Boltzmann equation in r²SCAN+U predicts that As6 Cu11 O26 [#2] (remark: without scattering by spins) has a κ_lat anisotropy ratio (max/min) at 300 K from BTE calculations using r2SCAN with a Hubbard U correction of 1.26, a lowest directional κ_L at 300 K (r2SCAN+U, phonon BTE) of 1.68 W m⁻¹ K⁻¹ and an average lattice thermal conductivity at 300 K (r2SCAN+U) of 1.91 W m⁻¹ K⁻¹. r²SCANh gives N-niobium pentoxide a V/N of 14.0 A^3/atom. When Nb2O5 (C2/c) is measured, the volume is 11.91 Å³/atom (diffraction). r²SCAN predicts that Co2 Ge2 N1 Sr2 [#12] has a bulk modulus B of 62 GPa. r²SCAN predicts that Mg3CdO4 [Pmn21] has a modulus of elasticity in shear of 41 GPa and an E-modulus of 112 GPa. spin-polarised G₀W₀@r²SCAN (with PBEsol+U's spin-orbit coupling added) predicts that La2MgMnO6 [R-3] (start: r²SCAN) has a r2SCAN+G0W0 band gap with SOC of 4.33 eV, a splitting between majority- and minority-spin CBMs in r²SCAN-based G0W0 with spin-orbit interaction of 0.00 eV and an E(lowest empty d) − E_CBM (G₀W₀/r²SCAN + SOC) of 0.00 eV. r²SCAN gives Ge2 Mn3 Ni7 [#139] a calculated density of 8.46 g/cm³, an E_hull (compound itself excluded from the hull) of 25 meV per atom, an atomisation energy per atom of 4.43 eV atom⁻¹ and a total density of states (TDOS) at E_F of 0.42 per eV per atom. r²SCAN gives the (10-11) facet of ordered In0.5Ga0.5As0.5P0.5 [#160] a γ_surf of 0.86 J m⁻². AMSET without the carriers' screening of phonons (r²SCAN's bands fitted to HSE06's, with spin-orbit coupling) predicts that As3 Bi1 Si2 Zn2 [#5] has a relative contribution of polar optical phonons to electron scattering in the pure crystal at 300 K of 93 %, an n-type power factor anisotropy at 300 K (AMSET, best-axis peak over worst-axis value at the same doping) of 1.1, a maximum n-type power factor along the best axis at 300 K (AMSET) of 10.5 μW/(cm K²), an AMSET n-type conductivity at 300 K for n = 10¹⁹ cm⁻³ of 1112 S/cm and a μ_e (n = 10¹⁹ cm⁻³, 300 K, AMSET) of 694 cm² V⁻¹ s⁻¹. r²SCAN predicts that Ag2 In1 Ti1 [#225] has a bulk modulus B of 103 GPa. r²SCAN+rVV10 predicts that Ag2Se (silver selenide) [#19] has a spectral bandwidth of optical hyperbolicity of 0.00 eV, a C* of 3, a CIELAB lightness of 70, a CIELAB red–green component of -1, a b* of -2 and a solar-weighted absorptance of a planar surface of 63 %. r²SCAN predicts that O1 P1 Y1 Zn1 [#166] has a V/N of 16.4 A^3/atom. phonons alone in PBEsol, at 300 K gives Hf6C [R-3] an electron MFP at 300 K of 3.5 nm. r²SCAN+rVV10 predicts that La3HfBi5 [P63/mcm] has a total magnetic moment per atom of 0.00 Bohr magnetons per atom. HSE06+D3 gives WS2 (tungsten disulfide) [#194] a theoretical minimum direct band gap of 2.40 eV, a theoretical energy gap including spin-orbit interaction of 1.24 eV, a calculated density of 8.19 g/cm³ and an E_hull (compound itself excluded from the hull) of -911 meV per atom. Measurements on it find a smallest direct gap of 2.0 eV (300 K, A exciton transition energy, exciton binding not added), a band gap of 1.49 eV (scanning tunnelling spectroscopy) and a density of 7.7325 g/cm³ (tungstenite, X-ray). the bands' velocities (r²SCAN, with PBEsol's spin-orbit correction) predicts that As1 C2 Th2 [#15] has an unscreened plasma frequency ω_p from the r²SCAN functional of 2.90 eV. r²SCAN predicts that O1 S4 Zn5 [#119] has a max. principal κ_L (300 K, BTE, r2SCAN) of 17.36 W m⁻¹ K⁻¹.